First-principles data

compound, symmetry, system, functional, remark, work function φ [eV], measured
Ta2Sn2Se7S, -, sheet, GGA-PBEsol, doubtful, 5.20, -
NiCu5, C2/m, "(010) surface, 3.6 Å film", r²SCAN, -, 4.78, -
(001) LiCoAs surface, P4/nmm, 6.1 Å film, GGA-PBEsol, -, 3.01, -
LaIr2Si2, I4/mmm, "(100) surface, 6.2 Å film", vdW-DF-cx, -, 3.94, -
(11-20) PtSeTe surface, P3m1, 3.9 Å film, GGA-PBEsol, -, 4.37, -
(010) ordered PtGe0.5Si0.5 surface, P21/m, 7.3 Å film, r²SCAN, -, 4.83, -
(100) β-Sn surface, I41/amd, 11.7 Å film, GGA-PBEsol, -, 4.08, work function 4.4 eV ((100) face)
NiAl, -, "(110) film, about 10 Å thick", RPBE, -, 4.49, -
(010) ScAl2In3N6 surface, C2/m, 4.7 Å film, GGA-PBEsol, -, 4.89, -
(010) TaW surface, Cmmm, 9.3 Å film, r²SCAN, -, 4.83, -
(001) RuSbS surface, P21/c, 8.6 Å film, DFT-LDA, -, 4.88, -
NbSSe, R3m, "sheet, 4 layers", vdW-DF-cx, doubtful, 5.87, -
(111) Fe surface, Fm-3m, 5.9 Å film, GGA-PBEsol, doubtful, 5.35, "Fe (Im-3m): work function 4.3 eV (single crystal, (111) face)"
V3B2, P4/mbm, "(100) surface, 5.7 Å film", GGA-PBEsol, -, 4.15, -
(110) B2 CoAl surface, Pm-3m, 12.0 Å film, DFT-LDA, -, 5.04, -
IrPtGe2, Pmc21, "(010) surface, 12.6 Å film", GGA-PBE, -, 4.73, -
(001) Ru2GaBi surface, P21, 10.1 Å film, GGA-PBEsol, -, 4.29, -
Hf2ZrMoSe4Te4, -, 2D form, HSE, doubtful: this k-mesh is coarse for a metal, 4.78, -
VSSe, P63mc, "2D form, 1 layer", PW91, doubtful, 5.49, -
VSe2, P-3m1, "2D form, 1 layer", vdW-DF-cx, not the ground state, 5.06, "VSe2 (P-3m1): work function 5 eV (film, 1 layer, 300 K, synchrotron photoemission)"
ZrPt2Se3Te3, -, "Sb substituting for Se (next to 2 Pt and 1 Zr) in a sheet, 11.1% Sb", r²SCAN, doubtful, 4.83, -
MgMnGe, -, "(001) film, about 13 Å thick, with Cd for the outermost Mg", GGA-PBEsol, -, 4.12, -
Ni2B, I4/mcm, "(100) surface, 9.8 Å film", r²SCAN, -, 4.39, -
(111) NiSi2 surface, Fm-3m, 9.4 Å film, GGA-PBE, -, 4.52, NiSi2 (Fm-3m): work function 5.03 eV
Ta4C5, I4/m, "(001) surface, 8.8 Å film", optB86b-vdW, -, 4.75, -
Sn2S3Te, Imm2, "(110) surface, 16.3 Å film", GGA-PBEsol, doubtful, 5.30, -
(010) PtAuSn8 surface, C222, 17.6 Å film, GGA-PBE, -, 4.02, -
(100) Cu2TlTe2 surface, I4/mmm, 7.8 Å film, GGA-PBEsol, -, 4.93, -
AlCu, -, "slab model of the (100) surface, about 9 Å thick", GGA-PBE, -, 3.83, -
(100) BaAl4 surface, I4/mmm, 9.0 Å film, PBEsol+D3(BJ), -, 3.55, -
PdCd3, -, "slab model of the (111) surface, about 7 Å thick, with Ag for the outermost Cd", GGA-PBEsol, -, 4.69, -
(11-20) PtCuAl3 surface, P3m1, 6.3 Å film, GGA-PBEsol, -, 4.65, -